* CsLiSnN2 in P-4m2, +1% biaxial strain in the (001) plane: DFT (r2SCAN) theoretical min. direct gap 1.084 eV
* tetragonal Ti2CO2 in I-4m2, tetragonal, at 3 GPa: hybrid DFT (HSE06) theoretical min. direct gap 1.737 eV
* orthorhombic Hf2LaKO6 in Amm2, orthorhombic: PBE0@PBE theoretical min. direct gap 6.444 eV
* trigonal Zn2HgCdS4 in P3m1, trigonal, +2% biaxial strain in the (0001) plane: HSE06@PBE theoretical min. direct gap 1.655 eV
* rhombohedral ordered Mg0.5Zn0.5O in R3m, rhombohedral, -2.25% biaxial strain in the (10-10) plane, other dimensions held: DFT (r2SCAN) theoretical min. direct gap 2.276 eV [observed: Mg0.5Zn0.5O (alloy, P63mc): band gap = 4.5 eV (film)]
* Au2TeO3 in Pma2: HSE06@PBE theoretical min. direct gap 1.585 eV
* PtSSe, sheet, -1% biaxial strain in its plane: PW91 theoretical min. direct gap 1.713 eV
* hexagonal Ba6SiN2Te in P-6m2, hexagonal: hybrid DFT (HSE06) theoretical min. direct gap 0.792 eV
* tetragonal ordered Hf0.5Zr0.5O2 in P-4m2, tetragonal: GW (G₀W₀@LDA) theoretical min. direct gap 6.245 eV
* NbF5 in I4/m: HSE06@PBE theoretical min. direct gap 7.057 eV
* tetragonal ordered Sn0.125Ge0.125Si0.75 in P-42m, tetragonal, +2.25% uniaxial strain along [110], other dimensions held: HSE06@PBE theoretical min. direct gap 0.637 eV
* cubic ZnTe in F-43m, cubic, +3% biaxial strain in the (001) plane: DFT (PBEsol) theoretical min. direct gap 0.994 eV [observed: unstrained ZnTe (F-43m): band gap = 2.39 eV (2 K)]
* HfSSe, sheet: DFT (r2SCAN) theoretical min. direct gap 1.877 eV
* rhombohedral SbI3: HSE06@PBE theoretical min. direct gap 2.586 eV [observed: band gap = 2.3 eV]
* rhombohedral Al3GaAs3Sb in R3m, rhombohedral: GW (G₀W₀@PBEsol) theoretical min. direct gap 1.145 eV
* cubic ordered AlSb0.75As0.25 in P-43m, cubic: hybrid DFT (HSE06) theoretical min. direct gap 1.566 eV
* rhombohedral LaScO3 in R3c, rhombohedral: hybrid DFT (HSE06) theoretical min. direct gap 6.000 eV [observed: LaScO3 (Pnma): band gap = 6.0 eV (onset of optical conductivity)]
* Zr4N4Cl3Br, sheet: DFT (PBEsol) theoretical min. direct gap 1.780 eV
* trigonal ZnBe3S2Se2 in P3m1, trigonal: mBJ theoretical min. direct gap 4.460 eV
* rhombohedral Hg3Cd3BeS7 in R3m, rhombohedral: DFT (PBE) theoretical min. direct gap 0.356 eV
* hexagonal La2O3, -1.5% biaxial strain in the (0001) plane: revPBE theoretical min. direct gap 4.039 eV [observed: La2O3 (C-form, Ia-3): optical gap = 5.6 eV (film, onset of strong absorption, UV absorption edge)]
* Sr2CaMoO6 in Fm-3m, at 1.5 GPa: DFT (PBE) theoretical min. direct gap 2.135 eV [observed: Sr2CaMoO6 (P21/c) at ambient pressure: optical gap = 2.7 eV (at room temperature, from the onset of optical absorption)]
* rhombohedral ZnPbSSe in R3m, rhombohedral: DFT (PBEsol) theoretical min. direct gap 1.425 eV
* OsSbSe in P21/c, +0.8% biaxial strain in the (001) plane: hybrid DFT (HSE06) theoretical min. direct gap 1.959 eV